{"formula": "cubic Ni4ZrMg", "sg": "F-43m", "xc": "r2SCAN, with independent particles", "film's extinction coefficient k at 193 nm": 1.77, "film's refractive index n at 193 nm": 0.76, "thickness for an optical density of 3 at 193 nm [nm]": 65}
{"formula": "tetragonal Pt3SrAs", "sg": "P4mm", "xc": "DFT (r2SCAN)", "magnetic moment [μB per atom]": 0.00}
{"formula": "Ni2InNbO6", "sg": "R3", "xc": "r2SCAN+DMFT at 600 K with no U on the anions, paramagnetic, at long wavelengths", "long-wave refractive index by DMFT": 2.192}
{"formula": "monoclinic Nb2Zr2C3", "sg": "C2/m", "case": "anion: C", "xc": "r2SCAN+rVV10", "energy of hydrolysis to CH4 [eV per H₂O]": -2.83}
{"formula": "orthorhombic Co2ZrHf2Si3", "sg": "Cmcm", "xc": "DFT (r2SCAN)", "magnetic moment [μB per atom]": 0.18}
{"formula": "orthorhombic Mo2WTi3B4", "sg": "Amm2", "xc": "DFT (r2SCAN)", "phonon-limited resistivity at 300 K along the best direction in r2SCAN [μΩ cm]": 9.65}
{"formula": "orthorhombic ordered Hg0.25Zn0.75Se", "sg": "Pmn2_1", "xc": "AMSET without the carriers' screening of phonons (r2SCAN's bands fitted to HSE06's, with spin-orbit coupling)", "share of polar phonons in the pure crystal's scattering of electrons at 900 K [%]": 96, "ratio of the best axis's peak power factor with electrons at 900 K by AMSET to the worst axis's at that doping": 1.3, "peak power factor with electrons at 900 K by AMSET along the best axis [μW/(cm K²)]": 4.9, "conductivity with 10¹⁹ electrons per cm³ at 900 K by AMSET [S/cm]": 122, "mobility with 10¹⁹ electrons per cm³ at 900 K by AMSET [cm²/(V s)]": 76}
{"formula": "tetragonal Ga3Fe2Mn4(107) surface", "sg": "I4/mmm", "xc": "DFT (r2SCAN)", "surface energy [J/m²]": 1.40}
{"formula": "MnCo5Al4", "sg": "R-3m", "xc": "DFT (r2SCAN)", "density [g/cm³]": 6.68, "energy above competing phases [meV/atom]": 13, "cohesive energy [eV/atom]": 4.57, "states at Fermi level [per eV per atom]": 0.46}
{"formula": "tetragonal SnHgAg2Te4", "sg": "I-4", "case": "temperature: 300", "xc": "r2SCAN+rVV10", "remark": "without scattering by electrons", "lattice thermal conductivity in its best direction at 300 K by the Boltzmann equation in r2SCAN [W/(m K)]": 0.62, "mean lattice thermal conductivity with one isotope of each element at 300 K by the Boltzmann equation in r2SCAN [W/(m K)]": 0.59, "lattice thermal conductivity along a at 300 K by the Boltzmann equation in r2SCAN [W/(m K)]": 0.62, "lattice thermal conductivity along b at 300 K by the Boltzmann equation in r2SCAN [W/(m K)]": 0.62, "lattice thermal conductivity along c at 300 K by the Boltzmann equation in r2SCAN [W/(m K)]": 0.54}
{"formula": "monoclinic Sr2SiS4", "sg": "P2_1/m", "xc": "DD-r2SCANH with spin-orbit coupling", "calculated band gap [eV]": 4.77, "observed": "optical gap = 4.35 eV (roughly, the onset of absorption, at an unstated temperature, by diffuse reflectance, on a powder)"}
{"formula": "cubic InCdAu", "sg": "F-43m", "xc": "DFT (r2SCAN)", "volume [Å³ per atom]": 23.1}
{"formula": "stannite CdCu2SiTe4", "xc": "Boltzmann equation in r2SCAN", "share of the lattice thermal conductivity that is tunnelling between modes at 300 K by the Boltzmann equation in r2SCAN [%]": 1.96, "ratio of the best direction's lattice thermal conductivity to the worst's at 300 K by the Boltzmann equation in r2SCAN": 1.28, "lattice thermal conductivity in its worst direction at 300 K by the Boltzmann equation in r2SCAN [W/(m K)]": 4.12, "mean width of the phonons, as a share of their frequency, at 300 K by the Boltzmann equation in r2SCAN [%]": 1.50, "mean lattice thermal conductivity at 300 K by the Boltzmann equation in r2SCAN [W/(m K)]": 4.89}
{"formula": "trigonal MoTl2O4", "xc": "DD-r2SCANH with spin-orbit coupling", "calculated band gap [eV]": 4.45}
{"formula": "monoclinic PdNi3Si4", "sg": "Pm", "xc": "DFT (r2SCAN)", "magnetic moment [μB per atom]": 0.00}
{"formula": "C15 Pt2Na", "sg": "Fd-3m", "xc": "G₀W₀@r2SCAN", "lifetime of electrons at 2 eV by G0W0 [fs]": 7.1, "inelastic mean free path of electrons at 2 eV by G0W0 [nm]": 6.2, "inelastic mean free path of electrons at 5 eV by G0W0 [nm]": 1.76, "lifetime of holes at 2 eV by G0W0 [fs]": 3.1, "inelastic mean free path of holes at 2 eV by G0W0 [nm]": 1.3}
{"formula": "YAl2Si2", "sg": "P-3m1", "xc": "DFT (LDA)", "reflectance at 58.4 nm by TDDFT [%]": 1.7, "reflectance at 30.4 nm by TDDFT [%]": 0.63, "depth of absorption at 58.4 nm by TDDFT [nm]": 159.9, "depth of absorption at 30.4 nm by TDDFT [nm]": 43.5}
{"formula": "triclinic Bi3Sr5O12", "sg": "P-1", "xc": "DFT (r2SCAN)", "volume [Å³ per atom]": 15.4}
{"formula": "monoclinic ordered MgSiAs1.5P0.5", "sg": "C2", "xc": "HSEsol", "formation energy [eV per atom]": -0.42}
{"formula": "tetragonal FeCuCa2O3Se", "sg": "P4/nmm", "xc": "DFT (r2SCAN)", "density [g/cm³]": 4.81, "energy above competing phases [meV/atom]": 11, "cohesive energy [eV/atom]": 5.05}
{"formula": "monoclinic HfTe3", "sg": "P2_1/m", "xc": "the Boltzmann equation for a metal (on r2SCAN's electron-phonon coupling, with PBEsol's spin-orbit correction)", "mean free path of electrons at 300 K in r2SCAN, with any correction for spin-orbit coupling [nm]": 3.7, "phonon-limited resistivity at 300 K in r2SCAN, with any correction for spin-orbit coupling [μΩ cm]": 100.21, "resistivity at 300 K of a square wire 8 nm wide in r2SCAN, with any correction for spin-orbit coupling [μΩ cm]": 51.0, "Drude lifetime of the electrons at 300 K in r2SCAN, with any correction for spin-orbit coupling [fs]": 5.4, "ratio of the highest to the lowest resistivity by direction": 43.96, "phonon-limited resistivity at 300 K along the best direction [μΩ cm]": 46.43}
{"formula": "orthorhombic CuZr4O2", "sg": "Cmcm", "xc": "DFT (r2SCAN)", "plasma energy in r2SCAN [eV]": 3.34, "resistivity at 300 K of a square wire 8 nm wide in r2SCAN [μΩ cm]": 50.2, "phonon-limited resistivity at 77 K by Ziman's formula in r2SCAN [μΩ cm]": 7.57, "Drude lifetime of the electrons at 300 K in r2SCAN [fs]": 8.0, "rise of the phonon-limited resistivity with temperature at 300 K in r2SCAN [% per K]": 0.379, "ratio of the highest to the lowest resistivity by direction in r2SCAN": 1.98}
{"formula": "LiCa3Ni", "sg": "P21/m", "xc": "DFT (r2SCAN)", "volume [Å³ per atom]": 30.2}
{"formula": "ZnGaAlTe4", "sg": "I-4", "xc": "DFT (r2SCAN)", "density [g/cm³]": 5.16, "energy above competing phases [meV/atom]": 0, "cohesive energy [eV/atom]": 2.94}
{"formula": "monoclinic AlNi3Li2O6", "sg": "C2", "xc": "Boltzmann equation in r2SCAN+U", "remark": "without scattering by spins", "ratio of the best direction's lattice thermal conductivity to the worst's at 300 K by the Boltzmann equation in r2SCAN+U": 1.21, "lattice thermal conductivity in its worst direction at 300 K by the Boltzmann equation in r2SCAN+U [W/(m K)]": 9.28, "mean lattice thermal conductivity at 300 K by the Boltzmann equation in r2SCAN+U [W/(m K)]": 10.55}
{"formula": "SnSb2Te4", "sg": "R-3m", "xc": "hybrid DFT (HSE06)", "calculated band gap [eV]": 0.25}
{"formula": "rhombohedral Sc3AsTe2", "sg": "R-3m", "xc": "a calculation of the electrons' pair interaction (RPA screening on LDA's bands)", "screened Coulomb repulsion μ": 0.37}
{"formula": "orthorhombic ordered Mg0.5Hg0.5Se", "sg": "Pmn2_1", "xc": "DD-r2SCANH with spin-orbit coupling", "calculated band gap [eV]": 1.56}
{"formula": "Ba5V5O14", "sg": "P-3m1", "xc": "DFT (r2SCAN)", "formation energy [eV per atom]": -2.98}
{"formula": "Gd2InSbO7", "sg": "Imma", "xc": "hybrid DFT (HSE06)", "calculated least direct gap [eV]": 3.95, "observed": "Gd2InSbO7 (cubic pyrochlore, Fd-3m): band gap = 2.9 eV (powder, UV-visible absorption)"}
{"formula": "monoclinic MgCaGe2O6", "sg": "C2/c", "xc": "hybrid DFT (HSE06)", "calculated least direct gap [eV]": 5.29}
{"formula": "orthorhombic AlTaGe", "sg": "Fdd2", "xc": "DFT (r2SCAN)", "bulk modulus [GPa]": 159}